First-principles data

SevenNet-l3i5 (machine-learned potential) predicts that RhPt4 [I4/m] has a formation energy of -0.02 eV/atom.
DFT (PBEsol) gives InHoSe2 [R-3m] a volume of 26.7 Å³/atom.
DFT (PBEsol) gives Zn3MgCd2S6 [Pm] an electron effective mass of 0.17 m_e.
DFT-LDA gives L10 GaMn (+3% uniaxial strain along [110]) (remark: not the ground state) a magnetic moment of 0.00 μB/atom.
DFT (PBEsol) predicts that BeMgSe2 [P3m1] has a density of 3.723 g/cm³, a mean distance to the nearest neighbour of 2.312 Å, a lattice constant a of 3.879 Å, a lattice constant c of 6.546 Å and a mean distance from the Be site to its 4 nearest neighbours of 2.308 Å.
r2SCAN meta-GGA gives distorted 1T-NbTe2 (-1.5% biaxial strain in the (100) plane) a lattice constant a of 15.22 Å, a lattice constant b of 3.638 Å, a lattice constant c of 9.462 Å, a density of 7.087 g/cm³, a mean distance to the nearest neighbour of 2.747 Å and a shortest distance from Te to its first shell of neighbours of 2.674 Å. As measured, NbTe2 (distorted 1T (1T') monoclinic, C2/m) has a = 19.39, b = 3.642, c = 9.375 Å (300 K, X-ray diffraction, on the paper's own axes). As measured, unstrained NbTe2 (C2/m) has a density of 7.6 g/cm³.
HSE06 hybrid DFT gives Mg4SSe2Te [I-42m] a volume of 26.9 Å³/atom.
rVV10 predicts that C4H4As8 [P21/c] has a hole mass (harmonic mean over directions) of 0.964 m_e.
HSE06 hybrid DFT gives WZnPb2O6 [I4/m] (at 3 GPa) a calculated band gap of 3.43 eV.
SevenNet-l3i5 (machine-learned potential) predicts that BiZn2Na2As [P-4m2] (remark: without LO-TO splitting) has a highest zone-center phonon of 180 cm-1.
HSE06 hybrid DFT gives MnTe2 [Cmce] (+1.6% biaxial strain in the (001) plane, other dimensions held) a magnetic moment of 1.05 μB/atom.
r2SCAN meta-GGA predicts that Al8GaInAs4P6 [Pm] (+1.5% biaxial strain in the (001) plane) has a hole mass (harmonic mean over directions) of 0.296 m_e, an energy relative to the unstrained cell of 5.549 meV/atom and a mean in-plane stress, positive in tension of 2.658 GPa.
DFT (PBEsol) predicts that InAlGa6As7Sb [Cm] (-1.5% uniaxial strain along [001]) has a calculated smallest direct gap of 0.281 eV.
HSE06 hybrid DFT gives PbAgCs2Br5Cl [I4mm] a volume of 35.4 Å³/atom.
r2SCAN meta-GGA predicts that PtTaSi [Pnma] has a lattice constant a of 6.434 Å, a lattice constant b of 3.801 Å, a lattice constant c of 7.398 Å, a density of 14.84 g/cm³, a mean distance to the nearest neighbour of 2.471 Å and a shortest distance from Pt to its first shell of neighbours of 2.381 Å. Measurements on PtTaSi (Pnma) find a = 6.399, b = 3.815, c = 7.367 Å (powder XRD, on the paper's own axes).
DFT-LDA predicts that AlBNSb [P3m1] (at 4 GPa) has a density of states within about 0.4 eV of the Fermi level of 0.155 states/eV per atom.